r²SCAN run on F8GePb2 [No. 12] finished: formation energy = -2.65 eV/atom
r²SCAN run on NaCl-type yttrium(III) phosphide finished: formation energy = -1.88 eV/atom; vs lab value: formation enthalpy -73.7 kcal/mol (NaCl type)
optB86b-vdW run on sodium cyanate [No. 160] finished: formation energy = -1.02 eV/atom; vs lab value: formation enthalpy -405 kJ/mol (298.15 K, critically evaluated thermochemical data)
r²SCAN run on C2ReTa [No. 187] finished: formation energy = -0.23 eV/atom